DFT results

DFT-PBE run on CV2(10-10) surface (P-3m1), 12.4 Å thin film finished: mean density of states in a window of roughly ±0.2 eV centred on E_F = 0.783 states/eV per atom
PBE+D3(BJ) run on CdSnP2 (R3m), (11-20) surface, 8.5 Å film finished: electron affinity χ = 4.50 eV; vs experimental value: CdSnP2 (chalcopyrite, I-42d): electron affinity = 4.41 eV
DFT-PBEsol run on NaCl-type CaSe, Bi incorporated on the Ca sublattice, 1/16 substitution (remark: doubtful) finished: substitution energy = 4.88 eV
DFT (r2SCAN) run on Al2Ru2LaB (P4/mmm), neutral missing B atom, cell size N_atoms = 24 finished: mean radial displacement of the defect's first coordination shell (positive outward) = 0.087 Å, maximum host-atom displacement Δr_max = 0.128 Å
DFT (LDA) run on ordered W0.5Mo0.5SSe (Pm) finished: calculated lowest direct bandgap = 1.446 eV; vs experimental value: W0.5Mo0.5SSe (alloy, P63/mmc): optical gap = 1.74 eV (nanostructure, UV-Vis absorbance)
DFT (LDA) run on Sc2S2Se(100) surface (I-4m2), 7.5 Å thin film finished: electron affinity χ = 5.43 eV
DFT (r2SCAN) run on alpha-ZrSi(010) surface (Pnma), 3.8 Å thin film finished: workfunction = 3.90 eV
vdW-DF-cx run on alpha-cristobalite SiO2(001) surface, 8.8 Å thin film finished: ionization potential = 8.20 eV; vs experimental value: SiO2 (amorphous): ionisation energy = 9.4 eV
DFT-PBE run on GeSi2C3 (P3m1), neutral Ge vacancy, 24-atom cell, from the pure elements finished: energy of formation = 5.84 eV
DFT (LDA) run on In3GaS4 (Cm), sheet, 1 layer finished: calculated band gap = 2.04 eV
optB88-vdW run on MoWC(11-20) surface (R3m), 6.0 Å thin film finished: workfunction = 4.33 eV
r²SCAN+D3(BJ) run on Li9Bi2Sb (Immm), (001) surface, 7.0 Å film finished: E_surf = 0.76 J m-2
DFT-PBEsol run on MgGeO3 ilmenite finished: lattice constant a = 4.962 Å, lattice parameter c = 13.76 Å; vs experimental value: a = 4.933, c = 13.734 Å (ilmenite type, high-pressure phase)
DFT-PBE run on NiTiSi2 (P4/mmm) finished: lattice constant a = 3.809 Å, lattice parameter c = 3.540 Å
PBEsol+D3(BJ) run on wurtzite CdTe (P63mc), (11-20) surface, 4.7 Å film finished: electron affinity χ = 3.07 eV; vs experimental value: CdTe (F-43m): electron affinity = 4.5 eV (300 K)
DFT-PBE run on LiSi2N3(110) surface (Cmc2_1), 9.2 Å thin film finished: electron affinity χ = 1.91 eV
WC run on Au2AgCa3PSb2 (Pm) (remark: doubtful: it includes the strain energy of another functional's geometry) finished: mixing enthalpy with respect to P-6 Ca3Ag3PSb2 and P-6 Ca3Au3PSb2 = -0.954 meV/atom
MACE-MPA-0 (machine-learned potential) run on C54 TiSi2 (Fddd), As incorporated on the Si sublattice, biaxial ε_∥ = +1% on (001), doping level 1/24 finished: substitution energy = 0.19 eV
DFT-PBE run on ordered SnSi1.5Ge0.5C2 (P3m1) (remark: without LO-TO splitting) finished: top zone-centre optical mode = 784 cm-1
DFT (LDA) run on Sr3CaCd4Br16, sheet finished: ionization potential = 7.58 eV
DFT (r2SCAN) run on Ta3TiSi8 (C222) finished: mean density of states in a window of roughly ±0.4 eV centred on E_F = 0.282 states/eV per atom
r²SCAN+D3(BJ) run on SnHfS3Se (P3m1), neutral missing S atom (site 1 of 3), cell size N_atoms = 24 finished: mean radial displacement of the defect's first coordination shell (positive outward) = 0.017 Å, maximum host-atom displacement Δr_max = 0.655 Å
PET-OMat-S+D3(BJ) (machine-learned potential) run on ordered MgSn0.5Ge0.5N2 (Pc) finished: formation energy = -0.59 eV per atom
SevenNet-0 (machine-learned potential) run on ordered Ge0.5Si2.5N4 (Pm), C incorporated on the N sublattice (site 3 of 8), 1/16 substitution finished: substitution energy = 3.19 eV
DFT (LDA) run on Ge3C(11-20) surface (P3m1), 8.9 Å thin film finished: E_surf = 0.61 J m-2
rSCAN run on Al2InP2As (P3m1), neutral missing As atom, cell size N_atoms = 24 (remark: doubtful: the moment doesn't fit the electron count, so bands are partly filled on this k-mesh) finished: net spin magnetization integrated over the cell = 0.778 μ_B, largest on-site spin moment = 0.095 μ_B
hybrid DFT (HSE06) run on ordered HfSTe0.75Se0.25, 2D slab (remark: doubtful: it includes the strain energy of another functional's geometry) finished: mixing enthalpy ΔH_mix with respect to HfSSe and HfSTe in the same 2D structure = -1.200 meV/atom
DFT-PBE run on ordered Zr0.5Ti0.5O2(100) surface (I-4m2), 3.9 Å thin film finished: avg. NN distance r_NN = 1.912 Å, extent of the slab's atomic coordinates along the surface normal = 3.258 Å, shortest interatomic distance = 1.795 Å
Stillinger-Weber (force field) run on ordered Cd0.5Hg0.5S0.5Se0.5 (P3m1) finished: B_0 = 59 GPa
DFT (LDA) run on 1T-HfS2 (P-3m1), 2D slab, 2L finished: calculated lowest direct bandgap = 1.848 eV
DFT (LDA) run on Si5C3 (P-43m) finished: mixing energy relative to C and Si in the Fd-3m structure = 176.7 meV/atom
PBE0@PBE run on ordered W0.5Mo0.5Se2 (Pmmn), 2D slab, layer number N = 1 finished: calculated lowest direct bandgap = 2.741 eV; vs experimental value: bulk W0.5Mo0.5Se2 (alloy, P63/mmc): smallest direct gap = 1.56 eV (optical absorption at room temperature)